Computed values

Formula & Space group & Case & Theory & Remark & Result & experimental value \\
\hline
Cd1 Mg1 O3 Zn1 & P3m1, #156 & - & DFT (r2SCAN) & - & theoretical widest DOS gap near the Fermi level E$_F$ 1.676 eV; theoretical energy of the lowest unoccupied state relative to the highest occupied state 1.676 eV & - \\
CdZnTe2 & R3m & neutral Zn vacancy, 28-atom cell & DFT-LDA & - & theoretical widest DOS gap near the Fermi level E$_F$ 0.792 eV; theoretical energy of the lowest unoccupied state relative to the highest occupied state 0.000 eV & - \\
Mg1 Se2 Zn1 & P6$_3$mc, #186 & $\mathrm{Cu_{Zn}}$, doped with 12.5% copper & hybrid DFT (HSE06) & doubtful: the run may have ended in a false, metastable or unconverged electronic or spin state & theoretical widest DOS gap near the Fermi level E$_F$ 2.229 eV; theoretical energy of the lowest unoccupied state relative to the highest occupied state 0.000 eV; net spin magnetization integrated over the cell 0.000 μB; max. atomic spin moment m$_s$ 0.000 μB & - \\
Ga2 Se1 Te1 & P-6m2, #187 & neutral $\mathrm{v_{Te}}$, cell size N$_{atoms}$ = 32 & r²SCAN+D3(BJ) & - & theoretical widest DOS gap near the Fermi level E$_F$ 0.340 eV; theoretical energy of the lowest unoccupied state relative to the highest occupied state 0.340 eV & GaTe0.5Se0.5 (alloy, monoclinic, C2/m): band gap = 1.8 eV (nanostructure, photoluminescence) \\
Ga4 S2 Se1 Te1 & P3m1, #156 & $\mathrm{Br_{Te}}$, substituted fraction x = 1/4 & PBE+D3(BJ) & - & theoretical widest DOS gap near the Fermi level E$_F$ 0.643 eV; theoretical energy of the lowest unoccupied state relative to the highest occupied state 0.000 eV & - \\
Hf3 N8 Pb3 & Imm2, #44 & - & hybrid DFT (HSE06) & - & theoretical widest DOS gap near the Fermi level E$_F$ 0.648 eV; theoretical energy of the lowest unoccupied state relative to the highest occupied state 0.648 eV & - \\
Mo3 S5 Se3 W1 & Cm, #8 & $\mathrm{Re_{Mo}}$ (site 1 of 3), substituted fraction x = 1/6 & rev-vdW-DF2 & - & theoretical widest DOS gap near the Fermi level E$_F$ 0.585 eV; theoretical energy of the lowest unoccupied state relative to the highest occupied state 0.000 eV & - \\
Al1 In2 Sb3 & I-4m2, #119 & neutral $\mathrm{v_{Al}}$, cell size N$_{atoms}$ = 30 & DFT (PBE) & - & theoretical widest DOS gap near the Fermi level E$_F$ 0.212 eV; theoretical energy of the lowest unoccupied state relative to the highest occupied state 0.000 eV & - \\